Relaxed structures from a DFT study of Cd on Zr's site in ZrSiO4 (I41/amd)

They can include metastable forms and reference structures, such as a clean host or a free molecule. Learned potentials proposed many of the starting structures, and made any amorphous part.

A periodic cell (CdO168Si42Zr41), relaxed in r2SCAN with forces of up to 0.10 eV/Å left:
252
Lattice="-13.2452 0 5.988 -6.6226 -13.2452 0 3.3113 3.3113 14.9701" pbc="T T T"
Si -3.304 -4.974 0.75
O -6.586 -10.521 1.137
O -6.633 -12.908 1.21
O -9.941 -12.808 1.821
O -3.361 -6.193 1.833
O -3.306 -3.752 1.821
Si -6.627 -4.963 2.221
Zr -3.308 -1.651 2.243
Si -6.623 -11.663 2.255
O -1.225 -1.689 2.672
O -5.4 -1.639 2.677
O -5.333 -8.273 2.767
O -7.941 -8.277 2.875
O -12.04 -11.576 3.328
O -7.843 -11.609 3.333
O -7.841 -4.98 3.309
O -5.413 -4.972 3.311
Zr -9.939 -11.58 3.745
Zr -9.933 -4.973 3.74
Zr -3.327 -4.951 3.742
Si -6.622 -1.653 3.746
Si -6.613 -8.279 3.776
O -9.998 -9.51 4.195
O -3.261 -7.053 4.218
O -9.996 -7.045 4.195
O -9.931 -2.877 4.167
O -3.323 -2.873 4.165
O -3.316 -0.433 4.165
O -13.313 -9.487 4.834
O -13.322 -7.078 4.819
O -6.622 -2.875 4.816
O -6.629 -0.435 4.821
O -0.005 -0.449 4.811
O -6.583 -9.503 4.854
O -6.587 -7.058 4.86
Zr -13.258 -11.599 5.243
Zr -6.63 -11.587 5.247
Si -9.965 -8.278 5.245
Zr -13.245 -4.972 5.229
Zr -6.625 -4.974 5.24
Si -9.93 -1.657 5.239
Si -3.316 -1.651 5.235
O -17.77 -11.599 5.645
O -15.345 -11.55 5.675
O -11.172 -11.596 5.676
O -8.726 -11.588 5.669
O -11.161 -4.966 5.672
O -8.714 -4.969 5.663
O -4.53 -4.964 5.658
O -2.089 -4.956 5.661
O -11.193 -8.278 6.322
O -8.741 -8.278 6.315
O -4.521 -8.28 6.339
O -11.147 -1.666 6.313
O -8.712 -1.653 6.315
O -4.534 -1.65 6.311
O -2.095 -1.657 6.303
O -15.691 -8.255 6.36
Si -16.573 -11.561 6.741
Si -9.945 -11.589 6.739
Zr -13.26 -8.287 6.726
Zr -6.629 -8.276 6.747
Si -9.934 -4.967 6.734
Si -3.31 -4.965 6.729
Zr -13.244 -1.691 6.73
Zr -6.622 -1.659 6.741
O -13.275 -10.364 7.168
O -6.635 -10.365 7.173
O -13.269 -6.215 7.157
O -6.613 -6.181 7.181
O -13.25 -3.777 7.152
O -6.611 -3.746 7.17
O -6.631 0.438 7.163
O 0 0.444 7.153
O -9.944 -10.37 7.812
O -16.632 -10.338 7.818
O -9.935 -6.187 7.806
O -3.315 -6.184 7.806
O -9.926 -3.748 7.808
O -3.319 -3.745 7.801
O -3.317 0.438 7.816
O -9.937 0.456 7.808
Si -13.258 -11.59 8.237
Si -6.628 -11.588 8.235
Zr -9.935 -8.279 8.236
Si -13.254 -4.991 8.226
Si -6.611 -4.961 8.249
Zr -9.932 -1.652 8.228
Zr -3.309 -1.651 8.228
Zr -3.314 -8.285 8.251
Zr -16.555 -8.267 8.372
O -14.461 -8.289 8.64
O -12.032 -8.29 8.647
O -1.22 -1.616 8.629
O -7.848 -8.263 8.663
O -5.409 -8.281 8.66
O -12.018 -1.683 8.661
O -5.397 -1.662 8.657
O -7.837 -1.649 8.664
O -18.657 -11.639 9.333
O -14.478 -11.592 9.307
O -12.035 -11.585 9.306
O -14.475 -4.983 9.295
O -12.029 -4.984 9.29
O -7.832 -4.96 9.318
O -5.393 -4.96 9.334
O -1.225 1.649 9.308
O 1.218 1.66 9.303
Zr -16.573 -11.601 9.739
Si -13.241 -8.289 9.726
Si -6.626 -8.267 9.733
Zr -9.927 -4.967 9.72
Zr -3.298 -4.967 9.699
Si -13.245 -1.668 9.723
Si -6.613 -1.656 9.732
Si 0.002 -1.626 9.695
Zr -3.316 1.652 9.733
O -9.937 -7.062 10.149
O -9.922 -2.877 10.149
O -3.258 -2.88 10.145
O -9.925 -0.438 10.146
O -16.505 -9.502 10.206
O -9.934 -9.501 10.153
O -3.355 -7.066 10.166
O -3.346 -0.443 10.171
O -13.254 -9.506 10.798
O -6.642 -9.491 10.798
O -13.252 -7.068 10.789
O -6.604 -7.048 10.806
O -13.244 -2.886 10.793
O -6.611 -2.874 10.806
O -6.59 -0.442 10.812
O 0.014 -0.417 10.783
Si -9.93 -8.279 11.223
Si -3.322 -8.303 11.228
Zr -13.244 -4.97 11.203
Zr -6.615 -4.958 11.249
Si -9.924 -1.658 11.22
Si -3.294 -1.672 11.232
Zr -6.625 1.65 11.23
Zr 0.004 1.677 11.223
Si -16.539 -8.279 11.275
O -2.036 -5.113 11.531
O -11.15 -4.965 11.627
O -8.712 -4.971 11.644
O 2.094 1.653 11.646
O -17.773 -11.594 11.656
O -15.333 -11.611 11.656
O -4.468 -4.83 11.731
O -4.532 1.66 11.656
O -2.092 1.656 11.652
O -15.321 -8.278 12.336
O -11.153 -8.284 12.29
O -8.712 -8.272 12.296
O -4.549 -8.347 12.285
O -4.481 -1.768 12.349
O -11.146 -1.65 12.285
O -8.706 -1.651 12.294
O -2.066 -1.61 12.287
Zr -13.235 -8.286 12.724
Zr -6.617 -8.273 12.728
Si -3.186 -5.142 12.658
Si -9.939 -4.965 12.709
Zr -6.616 -1.662 12.73
Zr -13.242 -1.646 12.702
Zr 0.021 -1.607 12.683
Si -9.931 1.651 12.726
Si -3.309 1.67 12.723
O -13.246 -10.377 13.146
O -6.631 -10.361 13.148
O -13.231 -6.19 13.114
O -6.626 -6.177 13.141
O -13.23 -3.738 13.116
O -6.675 -3.746 13.141
O 0.012 0.456 13.141
O -6.604 0.43 13.153
O -3.342 -6.321 13.685
O -2.615 -3.858 13.697
O -16.551 -10.374 13.794
O -9.93 -10.359 13.795
O -9.959 -6.188 13.776
O -9.951 -3.742 13.775
O -9.932 0.433 13.798
O -3.312 0.452 13.803
Zr -9.93 -8.268 14.216
Zr -3.319 -8.318 14.246
Si -13.239 -4.963 14.17
Si -6.685 -4.962 14.224
Zr -9.928 -1.658 14.211
Si -6.616 1.652 14.223
Si 0.001 1.669 14.222
Zr -3.278 -1.584 14.26
O -12.023 -8.293 14.632
O -7.85 -8.264 14.649
O -5.418 -8.295 14.643
O -1.628 -4.476 14.65
O -7.836 -1.658 14.642
O -5.399 -1.659 14.638
O -12.021 -1.631 14.617
O -1.189 -1.618 14.621
O -14.461 -8.276 14.654
O -14.46 -4.964 15.228
O -12.025 -4.968 15.249
O -7.93 -4.983 15.264
O -5.535 -4.91 15.33
O -7.838 1.65 15.291
O 1.218 1.648 15.293
O -5.396 1.663 15.293
O -1.22 1.664 15.292
Si -13.234 -8.291 15.714
Si -6.629 -8.272 15.723
Zr -9.939 -4.969 15.708
Si -6.616 -1.658 15.719
Zr -9.931 1.65 15.713
Zr -3.309 1.688 15.729
Cd -3.459 -5.066 15.855
O -3.317 -2.782 16.04
O -16.553 -9.507 16.126
O -9.936 -9.486 16.149
O -9.946 -7.057 16.137
O -9.945 -2.877 16.134
O -9.918 -0.438 16.133
O -3.3 -0.381 16.159
O -13.256 -2.86 16.723
O -13.233 -9.506 16.789
O -13.212 -7.065 16.772
O -6.633 -7.059 16.802
O -6.652 -2.862 16.807
O -6.611 -0.431 16.784
Zr -13.209 -4.961 17.112
Si -9.943 -8.267 17.22
Zr -6.621 -4.959 17.227
Si -9.923 -1.656 17.204
Zr -6.619 1.652 17.216
O -11.149 -5.004 17.604
O -8.711 1.647 17.636
O -4.529 1.667 17.644
O -8.723 -4.965 17.652
O -15.331 -8.319 18.263
O -11.163 -8.273 18.294
O -8.716 -1.669 18.288
O -11.146 -1.635 18.27
Zr -13.259 -8.281 18.708
Si -9.953 -4.977 18.701
Si -9.932 1.643 18.706
O -13.094 -3.697 18.971
O -13.304 -6.159 19.095
O -6.617 2.875 19.139
O -9.935 0.416 19.772
O -9.928 2.847 19.79
Si -13.315 -4.862 20.036
O -12.016 -1.677 20.637

A periodic cell (CdO168Si42Zr41, charge +1, atomic moments summing to 0.9 μB), relaxed in r2SCAN with forces of up to 0.18 eV/Å left:
252
Lattice="-13.2452 0 5.988 -6.6226 -13.2452 0 3.3113 3.3113 14.9701" pbc="T T T"
O -4.447 -8.304 0.372
Si -3.346 -4.954 0.746
O -6.599 -10.648 1.138
O -6.62 -12.989 1.224
O -9.914 -12.803 1.811
O -3.299 -6.18 1.805
O -3.36 -3.736 1.82
Zr -3.284 -1.639 2.231
Si -6.616 -11.762 2.276
O -5.39 -1.463 2.585
Si -6.628 -4.258 2.737
O -1.228 -1.721 2.684
O -5.336 -8.269 2.843
O -7.923 -8.273 2.863
O -7.837 -11.665 3.342
O -12.031 -11.616 3.324
O -7.871 -5.117 3.279
O -5.384 -5.117 3.277
Si -6.617 -1.556 3.626
Zr -9.924 -11.582 3.743
Zr -9.95 -4.984 3.74
Zr -3.307 -4.986 3.737
Si -6.621 -8.307 3.801
O -6.625 -3.141 4.087
O -9.868 -2.877 4.145
O -9.98 -9.513 4.191
O -9.977 -7.049 4.195
O -3.275 -7.047 4.189
O -3.385 -2.88 4.153
O -3.324 -0.437 4.168
O -13.22 -9.51 4.796
O -13.216 -7.059 4.818
O -0.009 -0.467 4.815
O -6.616 -9.538 4.867
O -6.62 -7.112 4.921
O -6.617 -0.581 4.889
Zr -13.244 -11.569 5.236
Si -9.94 -8.284 5.247
Zr -13.254 -4.987 5.244
Si -9.896 -1.67 5.233
Si -3.346 -1.665 5.23
Zr -6.622 -11.614 5.253
Zr -6.629 -5.135 5.313
O -17.753 -11.626 5.647
O -15.318 -11.593 5.67
O -11.17 -11.608 5.665
O -8.721 -11.582 5.665
O -8.707 -4.962 5.67
O -4.552 -4.963 5.673
O -11.155 -4.943 5.664
O -2.105 -4.941 5.666
O -15.272 -8.277 6.28
O -11.149 -8.28 6.334
O -8.714 -8.282 6.318
O -4.527 -8.273 6.324
O -11.12 -1.688 6.301
O -8.662 -1.702 6.299
O -4.577 -1.696 6.302
O -2.123 -1.666 6.304
Si -16.549 -11.597 6.737
Si -9.943 -11.583 6.728
Zr -13.237 -8.275 6.745
Si -9.938 -4.957 6.736
Si -3.321 -4.953 6.736
Zr -13.232 -1.726 6.718
Zr -6.622 -8.332 6.779
Zr -6.625 -1.581 6.853
O -13.237 -10.364 7.149
O -6.626 -3.721 7.075
O -6.623 -10.391 7.184
O -13.25 -6.199 7.163
O -6.629 -6.174 7.208
O -13.257 -3.781 7.153
O -0.007 0.419 7.165
O -6.628 0.46 7.184
O -16.558 -10.388 7.82
O -9.94 -10.367 7.809
O -9.932 -6.176 7.804
O -3.324 -6.168 7.814
O -9.931 -3.741 7.812
O -3.32 -3.733 7.812
O -9.918 0.416 7.796
O -3.327 0.438 7.791
Si -13.248 -11.553 8.246
Zr -16.581 -8.278 8.229
Zr -9.939 -8.262 8.23
Zr -3.305 -8.27 8.232
Si -13.252 -4.987 8.238
Si -6.629 -4.902 8.226
Zr -9.952 -1.658 8.241
Zr -3.298 -1.64 8.221
Si 0 1.631 8.244
O -14.469 -8.282 8.652
O -12.024 -8.268 8.673
O -7.841 -8.277 8.665
O -5.4 -8.278 8.668
O -12.02 -1.719 8.671
O -1.223 -1.655 8.656
O -7.836 -1.645 8.682
O -5.407 -1.623 8.686
O -18.645 -11.678 9.335
O -14.465 -11.567 9.312
O -12.026 -11.567 9.308
O -14.472 -4.962 9.306
O -12.031 -4.97 9.304
O -7.846 -4.892 9.296
O -5.407 -4.888 9.288
O -1.221 1.644 9.308
O 1.221 1.647 9.312
Zr -16.56 -11.58 9.736
Zr -9.933 -11.552 9.708
Si -13.258 -8.267 9.729
Si -6.622 -8.263 9.738
Zr -9.946 -4.948 9.723
Zr -3.315 -4.947 9.705
Si -13.248 -1.691 9.733
Si -0.002 -1.648 9.73
Si -6.624 -1.624 9.766
O -9.922 -7.028 10.144
O -3.297 -0.394 10.116
O -16.528 -9.508 10.18
O -9.928 -9.467 10.157
O -3.316 -7.037 10.171
O -9.927 -2.863 10.164
O -3.324 -2.846 10.173
O -9.932 -0.429 10.152
O -13.251 -9.481 10.808
O -6.629 -9.481 10.809
O -13.264 -7.047 10.803
O -6.616 -7.029 10.791
O -13.25 -2.894 10.82
O -6.606 -2.843 10.828
O -6.645 -0.4 10.817
O -0.001 -0.429 10.802
Zr -13.258 -11.557 11.232
Si -16.551 -8.277 11.234
Si -3.31 -8.277 11.227
Si -9.929 -8.238 11.223
Zr -13.254 -4.969 11.237
Zr -6.647 -4.948 11.228
Si -9.939 -1.638 11.232
Si -3.32 -1.592 11.196
Zr 0.012 1.671 11.224
O -4.541 -4.961 11.633
O -11.16 -4.938 11.645
O -4.535 1.719 11.639
O -2.086 1.717 11.638
O 2.099 1.658 11.646
O -17.776 -11.591 11.665
O -15.335 -11.59 11.661
O -2.088 -4.955 11.658
O -8.72 -4.936 11.653
O -15.337 -8.266 12.319
O -4.534 -8.299 12.29
O -11.154 -8.226 12.289
O -8.71 -8.222 12.296
O -11.156 -1.635 12.305
O -8.716 -1.632 12.305
O -2.113 -1.559 12.292
O -4.54 -1.491 12.272
Si -16.556 -11.578 12.729
Zr -13.248 -8.259 12.725
Zr -6.616 -8.258 12.731
Si -3.323 -5.131 12.66
Si -9.946 -4.917 12.719
Zr -13.25 -1.666 12.718
Zr -6.646 -1.633 12.73
Zr 0.013 -1.647 12.717
Si -3.31 1.802 12.681
O -6.613 -10.358 13.143
O -13.254 -10.349 13.148
O -6.615 -6.157 13.14
O -6.61 -3.725 13.148
O -0.005 0.445 13.133
O -13.252 -6.171 13.155
O -13.253 -3.739 13.16
O -6.607 0.454 13.154
O -3.447 -3.582 13.527
O -3.32 -6.252 13.748
O -16.554 -10.359 13.8
O -9.931 -10.252 13.769
O -9.959 -6.13 13.794
O -9.946 -3.699 13.787
O -9.927 0.451 13.806
O -3.305 0.606 13.796
Zr -3.33 -1.358 14.114
Zr -3.305 -8.338 14.233
Zr -9.931 -8.176 14.212
Si -13.252 -4.955 14.232
Si -6.641 -4.945 14.234
Zr -9.931 -1.628 14.231
Si -6.623 1.678 14.218
Si 0.009 1.664 14.208
O -5.407 -8.295 14.632
O -12.024 -8.249 14.643
O -7.842 -8.237 14.649
O -7.799 -1.623 14.642
O -1.273 -1.591 14.649
O -14.465 -8.255 14.652
O -12.026 -1.651 14.65
O -5.333 -1.654 14.674
O -3.083 -3.419 14.835
O -14.474 -4.953 15.3
O -7.897 -4.954 15.261
O -12.034 -4.944 15.306
O -5.483 -4.911 15.345
O 1.221 1.631 15.288
O -7.835 1.669 15.297
O -5.389 1.688 15.267
O -1.222 1.678 15.263
Si -13.243 -8.256 15.718
Si -6.615 -8.264 15.717
Zr -9.933 -4.919 15.725
Si -6.586 -1.642 15.727
Zr -9.932 1.671 15.714
Zr -3.304 1.824 15.677
Cd -3.353 -5.277 15.93
O -16.548 -9.486 16.133
O -9.93 -9.401 16.099
O -9.927 -2.844 16.139
O -9.93 -0.415 16.148
O -9.945 -6.994 16.169
O -3.316 -0.377 16.209
O -13.248 -9.479 16.788
O -6.616 -7.058 16.805
O -13.237 -7.042 16.796
O -13.267 -2.861 16.802
O -6.666 -2.853 16.799
O -6.564 -0.411 16.784
Si -9.933 -8.224 17.219
Zr -13.225 -4.959 17.226
Zr -6.607 -4.951 17.216
Si -9.932 -1.634 17.218
Zr -6.633 1.68 17.202
O -8.711 -4.947 17.629
O -8.706 1.651 17.639
O -4.532 1.857 17.556
O -11.154 -4.929 17.66
O -15.33 -8.296 18.28
O -11.144 -8.294 18.299
O -11.158 -1.662 18.285
O -8.719 -1.634 18.293
Zr -13.251 -8.276 18.716
Si -9.916 -4.961 18.712
Si -9.929 1.638 18.705
O -13.223 -6.18 19.13
O -6.6 2.871 19.14
O -13.281 -3.737 19.154
O -9.935 0.407 19.765
O -9.923 2.844 19.784
Si -13.214 -4.971 20.224
O -12.062 -1.643 20.623

A periodic cell (CdO64Si16Zr15, charge +1, net moment 1 μB), relaxed in HSE06 with forces of up to 0.17 eV/Å left:
96
Lattice="6.6226 -6.6226 5.988 6.6226 6.6226 5.988 -6.6226 -6.6226 5.988" pbc="T T T"
O -1.229 -1.521 2.62
O 1.224 -1.53 2.617
Si -0.002 -1.593 3.657
Zr 3.297 1.655 3.75
O -0.005 -3.172 4.12
O 3.271 -2.873 4.156
O 3.326 -0.443 4.173
O 0.007 -0.582 4.888
Zr 0.001 -5.129 5.326
Si 3.264 -1.667 5.256
O -4.51 -4.974 5.668
O -2.075 -4.962 5.693
O 2.076 -4.972 5.693
O 4.515 -4.97 5.675
O 4.61 1.629 5.695
O 2.135 1.655 5.674
O 1.992 -1.726 6.272
O 4.419 -1.621 6.371
Zr 6.619 5.054 6.723
Si -3.308 -4.962 6.754
Si 3.308 -4.964 6.757
Zr 0.003 -1.573 6.844
Si 3.356 1.648 6.751
Cd 6.588 -1.896 6.979
O 0.012 -3.716 7.052
O -0.013 -6.172 7.236
O 6.621 -6.244 7.184
O 6.642 -3.938 7.179
O 6.619 2.885 7.244
O -3.284 -6.181 7.829
O 3.286 -6.179 7.837
O -3.336 -3.764 7.848
O 3.328 -3.759 7.845
O 3.272 0.439 7.825
O 3.372 2.875 7.813
Zr -3.327 -8.279 8.23
Zr 3.32 -8.276 8.234
Si -0.005 -4.87 8.203
Zr 3.346 -1.652 8.245
Si 6.625 -5.066 8.292
O -1.231 -8.318 8.643
O 1.221 -8.297 8.665
O -1.222 -1.588 8.673
O 1.215 -1.591 8.677
O 7.903 -1.64 8.843
Si 6.621 2.343 8.752
O 5.328 -1.646 8.858
O -1.215 -4.775 9.283
O 1.194 -4.835 9.3
O 5.381 1.49 9.295
O 7.867 1.5 9.297
O 5.417 -5.051 9.373
O 7.83 -5.06 9.376
Si -0.014 -8.464 9.653
Zr 3.323 -4.967 9.745
Si -0.005 -1.514 9.725
Zr 3.302 1.637 9.745
Zr 9.945 1.635 9.747
Si 6.622 -1.68 9.798
O 3.363 -9.496 10.133
O 3.29 -7.067 10.175
O 3.272 -2.891 10.178
O 9.962 -2.894 10.187
O 3.276 -0.435 10.181
O 9.959 -0.435 10.18
O -0.124 -6.884 10.497
O -0.007 -9.51 10.802
O -0.001 -2.717 10.822
O -0.003 -0.347 10.822
O 6.628 -2.916 10.864
O 6.623 -0.495 10.926
Zr -0.014 -4.651 11.118
Si 3.369 -8.301 11.245
Si 3.305 -1.663 11.234
Si 9.932 -1.661 11.236
Zr 0.003 -11.554 11.281
Zr 6.627 -4.973 11.265
O 4.502 -4.966 11.666
O 2.037 -4.94 11.665
O 0.185 -6.745 11.752
O 4.65 -8.354 12.248
O 2.087 -1.661 12.307
O 4.522 -1.664 12.313
O 8.719 -1.659 12.324
O 11.154 -1.66 12.306
O 2.219 -8.297 12.364
Si 3.275 -4.967 12.736
Zr 6.62 -1.69 12.736
O 6.629 -6.142 13.163
O 6.627 -3.741 13.171
O 3.337 -6.187 13.8
O 3.26 -3.75 13.81
Zr 3.262 -8.279 14.226
Si 6.624 -4.94 14.259
O 5.399 -4.941 15.308
O 7.845 -4.934 15.312

A periodic cell (CdO64Si16Zr15), relaxed in HSE06 with forces of up to 0.13 eV/Å left:
96
Lattice="6.6226 -6.6226 5.988 6.6226 6.6226 5.988 -6.6226 -6.6226 5.988" pbc="T T T"
O -1.195 -1.71 2.648
O 1.237 -1.671 2.721
Si -0.016 -1.676 3.754
Zr 3.312 1.642 3.763
O 3.309 -2.853 4.158
O 3.268 -0.436 4.164
O -0.087 -2.877 4.848
O -0.096 -0.466 4.834
Zr -0.007 -4.983 5.243
Si 3.226 -1.648 5.249
O 4.518 -4.947 5.647
O -4.515 -4.955 5.661
O -2.093 -4.943 5.673
O 2.084 -4.9 5.652
O 2.099 1.648 5.676
O 4.532 1.63 5.656
O 1.963 -1.672 6.269
O 4.365 -1.6 6.365
Si -3.312 -4.94 6.749
Si 3.306 -4.931 6.721
Zr -0.031 -1.671 6.733
Si 3.323 1.644 6.743
Zr 6.665 4.962 6.756
Cd 6.447 -1.756 6.874
O 6.671 -3.886 7.126
O 6.607 0.521 7.067
O 6.624 -6.269 7.212
O 0.05 -6.188 7.163
O -0.065 -3.754 7.189
O 6.642 2.903 7.173
O -3.292 -6.162 7.826
O 3.3 -6.164 7.759
O -3.346 -3.73 7.841
O 3.313 -3.729 7.819
O 3.285 0.446 7.838
O 3.356 2.869 7.8
Zr 3.371 -8.27 8.154
Si 0.012 -4.984 8.25
Si 6.614 1.646 8.22
Zr -3.29 -8.263 8.262
Si 6.641 -5.02 8.25
Zr 3.321 -1.633 8.26
O 1.279 -8.434 8.545
O 1.216 -1.666 8.643
O -1.15 -8.157 8.731
O -1.207 -1.656 8.656
O 7.923 -1.668 8.756
O 5.324 -1.657 8.862
O 7.844 -5.02 9.347
O 1.24 -4.928 9.307
O 5.422 -4.95 9.323
O 5.402 1.634 9.31
O 7.825 1.657 9.311
O -1.175 -5.075 9.364
Si 0.125 -8.464 9.662
Zr 3.333 -4.908 9.704
Si 0.021 -1.658 9.73
Zr 3.297 1.656 9.733
Zr 9.932 1.681 9.735
Si 6.65 -1.665 9.765
O 3.451 -7.008 9.999
O 3.255 -9.463 10.116
O 3.286 -2.857 10.193
O 10.018 -2.878 10.187
O 3.28 -0.416 10.195
O 9.991 -0.427 10.183
O -0.045 -9.638 10.687
O 0.696 -7.197 10.715
O 0.014 -2.877 10.808
O 0.026 -0.46 10.816
O 6.671 -0.442 10.845
O 6.672 -2.883 10.853
Si 3.217 -8.17 11.061
Zr 6.617 -4.975 11.244
Si 9.983 -1.651 11.241
Zr -0.002 -11.619 11.255
Zr 0.033 -4.907 11.271
Si 3.331 -1.638 11.259
O 1.644 -7.804 11.631
O 2.119 -4.935 11.642
O 4.532 -4.983 11.662
O 8.757 -1.653 12.279
O 11.195 -1.652 12.305
O 4.554 -1.642 12.333
O 4.136 -8.254 12.361
O 2.127 -1.649 12.353
Si 3.317 -4.965 12.738
Zr 6.655 -1.664 12.707
O 6.605 -6.211 13.135
O 6.584 -3.772 13.168
O 3.247 -6.182 13.817
O 3.341 -3.745 13.815
Si 6.608 -5.004 14.228
Zr 3.322 -8.261 14.361
O 5.382 -5.049 15.282
O 7.839 -5.007 15.283

A periodic cell (CdO64Si16Zr15, charge -2), relaxed in HSE06:
96
Lattice="6.6226 -6.6226 5.988 6.6226 6.6226 5.988 -6.6226 -6.6226 5.988" pbc="T T T"
O -1.224 -1.656 2.679
O 1.224 -1.656 2.679
Si 0 -1.657 3.742
Zr 3.316 1.659 3.742
O 3.304 -2.871 4.154
O 3.304 -0.442 4.154
O 0 -2.881 4.805
O 0 -0.432 4.805
Zr 0 -4.969 5.24
Si 3.279 -1.656 5.242
O -4.516 -4.974 5.651
O -2.092 -4.964 5.667
O 2.092 -4.964 5.666
O 4.516 -4.974 5.651
O 2.092 1.651 5.666
O 4.517 1.661 5.651
O 2.03 -1.657 6.278
O 4.423 -1.656 6.357
Si -3.312 -4.967 6.736
Si 3.313 -4.967 6.736
Zr 0 -1.657 6.745
Cd 6.623 -1.656 6.736
Si 3.313 1.654 6.736
Zr 6.623 4.966 6.727
O 6.623 -3.856 7.114
O 0 -3.755 7.147
O 6.623 0.543 7.114
O 0 -6.178 7.168
O 6.623 -6.25 7.193
O 6.623 2.937 7.194
O -3.315 -6.187 7.805
O 3.315 -6.187 7.805
O -3.306 -3.763 7.82
O 3.305 -3.763 7.82
O 3.305 0.45 7.82
O 3.315 2.874 7.805
Zr -3.31 -8.279 8.23
Zr 3.31 -8.279 8.231
Si 0 -4.958 8.237
Si 6.623 -5 8.229
Zr 3.352 -1.656 8.222
Si 6.623 1.687 8.23
O -1.221 -8.279 8.612
O 1.222 -8.28 8.612
O -1.218 -1.657 8.654
O 1.219 -1.657 8.654
O 5.323 -1.657 8.821
O 7.923 -1.657 8.822
O 5.408 -4.976 9.317
O 7.838 -4.976 9.317
O -1.23 -4.933 9.29
O 1.23 -4.933 9.29
O 5.408 1.663 9.317
O 7.838 1.663 9.318
Si 0 -8.279 9.704
Zr 3.307 -4.963 9.731
Si 0 -1.657 9.73
Zr 3.308 1.65 9.73
Zr 9.939 1.65 9.729
Si 6.623 -1.657 9.756
O 3.32 -9.494 10.142
O 3.32 -7.064 10.142
O 3.277 -2.886 10.17
O 9.969 -2.886 10.17
O 3.277 -0.427 10.17
O 9.969 -0.427 10.17
O 0 -9.579 10.638
O 0 -6.979 10.638
O 0 -2.876 10.805
O 6.623 -2.878 10.848
O 0 -0.438 10.806
O 6.623 -0.435 10.848
Zr 0 -11.551 11.237
Si 3.344 -8.279 11.23
Zr 0.001 -5.009 11.239
Zr 6.623 -4.966 11.23
Si 3.302 -1.656 11.222
Si 9.944 -1.656 11.222
O 2.107 -4.962 11.64
O 4.531 -4.972 11.655
O 2.2 -8.279 12.345
O 4.594 -8.279 12.266
O 2.098 -1.656 12.313
O 4.522 -1.657 12.291
O 8.724 -1.656 12.291
O 11.147 -1.656 12.313
Si 3.31 -4.969 12.724
Zr 6.623 -1.657 12.724
O 6.623 -6.181 13.135
O 6.623 -3.757 13.157
O 3.318 -6.173 13.808
O 3.308 -3.749 13.793
Zr 3.271 -8.279 14.21
Si 6.623 -4.977 14.225
O 5.393 -5.003 15.277
O 7.853 -5.002 15.278

A periodic cell (CdO64Si16Zr15, charge -1, net moment 1 μB), relaxed in HSE06 with forces of up to 0.17 eV/Å left:
96
Lattice="6.6226 -6.6226 5.988 6.6226 6.6226 5.988 -6.6226 -6.6226 5.988" pbc="T T T"
O -1.219 -1.657 2.679
O 1.214 -1.658 2.68
Zr 3.3 1.658 3.749
Si -0.004 -1.662 3.754
O 3.304 -2.869 4.15
O 3.298 -0.442 4.151
O -0.004 -2.89 4.812
O -0.004 -0.44 4.817
Zr 0.004 -4.977 5.235
Si 3.274 -1.656 5.241
O -4.513 -4.97 5.661
O -2.084 -4.968 5.661
O 2.092 -4.96 5.662
O 4.521 -4.971 5.657
O 2.095 1.651 5.664
O 4.522 1.672 5.655
O 2.03 -1.664 6.285
O 4.429 -1.643 6.348
Si -3.3 -4.969 6.736
Si 3.311 -4.966 6.736
Si 3.312 1.659 6.738
Zr 6.62 4.987 6.744
Zr -0.003 -1.658 6.751
Cd 6.613 -1.671 6.782
O 6.628 -3.86 7.115
O 6.631 0.549 7.064
O 0.015 -6.193 7.167
O 6.626 -6.242 7.192
O -0.008 -3.763 7.173
O 6.626 2.934 7.184
O -3.306 -6.188 7.809
O 3.312 -6.187 7.806
O -3.279 -3.767 7.827
O 3.299 -3.763 7.822
O 3.298 0.453 7.82
O 3.318 2.878 7.808
Zr -3.34 -8.279 8.223
Zr 3.329 -8.278 8.223
Si 0.021 -4.981 8.24
Si 6.626 -4.997 8.237
Zr 3.349 -1.654 8.222
Si 6.627 1.67 8.219
O -1.233 -8.297 8.593
O 1.228 -8.29 8.599
O -1.221 -1.647 8.656
O 1.218 -1.648 8.656
O 5.326 -1.655 8.815
O 7.92 -1.659 8.815
O -1.193 -5.02 9.33
O 1.228 -4.958 9.321
O 5.412 -4.98 9.32
O 7.841 -4.981 9.32
O 5.411 1.646 9.3
O 7.841 1.648 9.302
Si -0.006 -8.362 9.627
Zr 3.322 -4.959 9.73
Si -0.001 -1.629 9.722
Zr 3.309 1.649 9.73
Zr 9.942 1.648 9.733
Si 6.623 -1.662 9.754
O 3.32 -9.492 10.14
O 3.316 -7.063 10.137
O 3.269 -2.885 10.168
O 9.983 -2.888 10.166
O 3.27 -0.426 10.166
O 9.975 -0.428 10.167
O -0.102 -6.993 10.566
O 0.011 -9.527 10.689
O 6.623 -2.885 10.841
O -0.005 -2.848 10.806
O 0.001 -0.426 10.811
O 6.625 -0.438 10.841
Si 3.34 -8.276 11.227
Zr 6.623 -4.973 11.234
Si 3.297 -1.654 11.22
Si 9.951 -1.658 11.219
Zr 0.005 -11.58 11.26
Zr 0.009 -4.88 11.271
O 2.105 -4.959 11.646
O 4.531 -4.97 11.652
O 2.179 -8.254 12.328
O 4.581 -8.285 12.276
O 2.088 -1.655 12.311
O 4.517 -1.654 12.289
O 8.73 -1.66 12.287
O 11.157 -1.655 12.311
Si 3.316 -4.966 12.727
Zr 6.626 -1.663 12.679
O 6.623 -6.18 13.146
O 6.625 -3.754 13.157
O 3.331 -6.169 13.811
O 3.306 -3.745 13.795
Zr 3.27 -8.274 14.211
Si 6.626 -4.973 14.23
O 5.405 -4.968 15.297
O 7.847 -4.973 15.296
